DFT results

Compound & Space group & Case & Theory & Remark & Calculated lowest direct bandgap [eV] & observed \\
\hline
Ga$_3$AlAs$_4$ & P3m1, No. 156 & under 4 GPa & DFT-LDA & - & 0.858 & Ga0.75Al0.25As (alloy, F-43m): band gap = 1.81 eV (film, 300 K, direct, reflectivity) \\
PbTiO3 & R3m & - & HSEsol & - & 3.417 & - \\
Li$_4$Cl$_3$Br & R$\bar{3}$m, No. 166 & under 2 GPa & HSE06 hybrid DFT & - & 6.552 & - \\
CdI2-type MgI$_2$ & - & +0.8% isotropic strain within the (0001) plane & GW (G₀W₀@PBE) & - & 5.310 & - \\
CdZnNbVO$_7$ & P1, No. 1 & -1% isotropic strain within the (001) plane & PBEsol0 & - & 5.121 & - \\
alpha-PbO2-type SnO$_2$ & - & ε_[100] = -2.25%, uniaxial & vdW-DF-cx & - & 1.282 & SnO2 (Pbcn): band gap = 3.74 eV (film, optical transmission) \\
CaH$_2$GeO$_4$ & I$\bar{4}$2d, No. 122 & - & r2SCAN meta-GGA & - & 5.026 & - \\
CrMo$_3$O$_{12}$ & Pm, No. 6 & at the lattice parameters of WMo$_3$O$_{12}$ & r2SCAN+rVV10 & doubtful & 1.566 & - \\
In$_6$WO$_{12}$ & R$\bar{3}$, No. 148 & (0001) plane strained biaxially by +1.5%, remaining dimensions unchanged & HSE06@PBE & - & 3.572 & - \\
MgZnO2 & R3m & - & GW (G₀W₀@PBE) & - & 3.267 & MgZnO2 (alloy, P63mc): band gap = 4.5 eV (film) \\
NaLi$_3$H$_8$N$_4$ & C2, No. 5 & under 4.5 GPa & r2SCAN meta-GGA & - & 3.872 & - \\
Cs4BiTaBr12 & P-3m1 & - & HSEsol & - & 1.892 & - \\
Ag$_2$Nb$_8$O$_{21}$ & C2/m, No. 12 & - & HSE06@PBE & - & 3.756 & - \\
Pb$_3$S$_2$Se & P$\bar{3}$m1, No. 164 & uniaxially strained by +1.5% along [0001], zero transverse strain & PBEsol0 & - & 1.331 & - \\
Mg$_3$Zn$_3$S$_5$Se & P3m1, No. 156 & - & DFT (PBEsol) & - & 1.814 & - \\
Sc$_2$InN$_3$ & P$\bar{3}$m1, No. 164 & - & GW (G₀W₀@PBEsol) & - & 3.144 & - \\
MoSSe & P$\bar{6}$m2, No. 187 & - & GW (G₀W₀@PBE) & - & 1.299 & - \\
Sn$_3$SSe$_5$ & R3, No. 146 & -0.75% isotropic strain within the (0001) plane & LAK & - & 1.343 & unstrained Sn3SSe5 (alloy, P-3m1): optical gap = 1.41 eV (300 K, piezoreflectance) \\
GaInN2 & P3m1 & - & DFT (PBEsol) & - & 0.227 & In0.5Ga0.5N (alloy, wurtzite, P63mc): band gap = 1.75 eV (film, 295 K, optical absorption) \\
YAlN$_2$ & P4/mmm, No. 123 & - & HSE06 hybrid DFT & - & 1.544 & - \\
CsRbPbCl$_6$ & F$\bar{4}$3m, No. 216 & - & PBE0@PBE & - & 3.160 & - \\
InGa2N3 & P3m1 & - & HSE06 hybrid DFT & - & 1.591 & - \\
GaAlSb$_2$ & R3m, No. 160 & - & HSE06@PBE & - & 1.090 & - \\
AlBAs$_2$ & R3m, No. 160 & at the lattice parameters of GaBAs$_2$ & DFT-LDA & - & 0.741 & - \\